Simulation summary

Q: What does r2SCAN give for Co2FeAl (space group Fm-3m)?
A: The site-resolved magnetic moment (Co) is 1.30 μB, the site-resolved magnetic moment (Fe) is 2.93 μB and the site-resolved magnetic moment (Al) is -0.09 μB.
Experimentally, CoFe0.5Al0.5 (Pm-3m) has an ordered moment of 1.28 μB (film, 10 nm, for Co, 300 K, XMCD sum rules) and an ordered moment of 2.68 μB (film, 10 nm, for Fe, 300 K, XMCD sum rules).

Q: What does r2SCAN+U give for cubic SrVO3?
A: The site-resolved magnetic moment (V) is 0.87 μB and the site-resolved magnetic moment (O) is -0.04 μB.

Task: estimate the r2SCAN+U result for Ca2NiPtO6 (space group C2/m).
Answer: site-resolved magnetic moment (Ni) 1.56 μB and site-resolved magnetic moment (Pt) -0.48 μB